Simulation summary

Calculations on KLaSn₂O₆ [P4/mmm] (at 5 gigapascals) with CHGNet 0.3.0 (machine-learned potential) yield a volume of 13.5 Å³/atom.
With GGA-PBEsol, we obtain for ordered CuGa₁.₅Al₁.₅ [P-4m2] a volume of 15.0 Å³/atom.
Calculations on PbGeO₄ [I4₁md] with GGA-PBE yield a volume of 12.3 Å³/atom.
With CHGNet 0.3.0 (machine-learned potential), we obtain for NbWTi₂O₈ [Cm] a volume of 13.5 Å³/atom.
With PET-MAD-S 1.6 (machine-learned potential), we obtain for Ga3AlN3P [P3m1] (+1.5% biaxial strain in the (0001) plane) a volume of 13.4 Å³/atom.
Calculations on ZrS2 [P21/c] (-0.8% biaxial strain in the (010) plane) with GFN1-xTB (tight binding) yield a volume of 20.9 Å³/atom.
Calculations on Cd3SeTe2 [P3m1] (-1% uniaxial strain along [0001]) with PET-MAD-S 1.6 (machine-learned potential) yield a volume of 33.0 Å³/atom.
Measurements on unstrained Ni2MnSn (Fm-3m) find a volume of 13.91 Å³/atom (diffraction). With MACE-MPA-0 (machine-learned potential), we obtain for L21 Ni₂MnSn (under biaxial strain of -1.5% in the (111) plane) a volume of 13.7 Å³/atom.
With GGA-PBE, we obtain for HfZr₂SiO₈ [Pmm2] a volume of 11.0 Å³/atom.
Calculations on ordered Sn₀.₅Ge₀.₂₅Si₀.₂₅ [Pmm2] (under biaxial strain of +1% in the (001) plane) with GGA-PBE yield a volume of 29.5 Å³/atom.
With r²SCAN, we obtain for Al₃As₂Sb [P3m1] a volume of 25.0 Å³/atom.
Calculations on Ga₄NPAs₂ [I-4] (under biaxial strain of +2% in the (001) plane) with GGA-PBEsol yield a volume of 18.9 Å³/atom.
With GGA-PBEsol, we obtain for ordered In₀.₅Al₀.₅P₀.₂₅As₀.₇₅ [Cm] (-0.8% uniaxial strain parallel to [010]) a volume of 24.6 Å³/atom.
Experimentally, unstrained Sb (R-3m) has a volume of 30.20 Å³/atom (diffraction). Calculations on rhombohedral Sb [R-3m] (+2% biaxial strain in the (0001) plane) with SevenNet-0 (machine-learned potential) yield a volume of 32.7 Å³/atom.
Calculations on W4S7Se [Pm] with PET-MAD-S 1.6+D3(BJ) (machine-learned potential) yield a volume of 18.3 Å³/atom.
Calculations on GeSi₂C₃ [P3m1] with rev-vdW-DF2 yield a volume of 11.7 Å³/atom.
With SevenNet-l3i5 (machine-learned potential), we obtain for ordered Ge₀.₂₅Si₀.₇₅O₂ [Cmmm] a volume of 8.4 Å³/atom.
In the lab, NiSi (Pnma) shows a volume of 12.09 Å³/atom (diffraction). Calculations on MnP-type NiSi [Pnma] with GGA-PBEsol yield a volume of 11.8 Å³/atom.
Calculations on TaW₄Mo₃ [Cmmm] with PET-OMat-S (machine-learned potential) yield a volume of 16.2 Å³/atom.
With GGA-PBEsol, we obtain for K₄HgCS [R3m] (under biaxial strain of -1% in the (0001) plane) a volume of 29.4 Å³/atom.
Measurements on unstrained Na2MgSn (P63/mmc) find a volume of 27.85 Å³/atom (293 K, diffraction). With GGA-PBEsol, we obtain for Na₂MgSn [P6₃/mmc] (under biaxial strain of +1.5% in the (0001) plane) a volume of 27.9 Å³/atom.
With r²SCAN, we obtain for Sn₂GeSeTe₂ [P3m1] a volume of 29.6 Å³/atom.
Calculations on B2 ZnEr with PET-OMat-S (machine-learned potential) yield a volume of 22.1 Å³/atom.
With r²SCAN, we obtain for ZrCoBi [F-43m] (+3% biaxial strain in the (110) plane) a volume of 20.4 Å³/atom.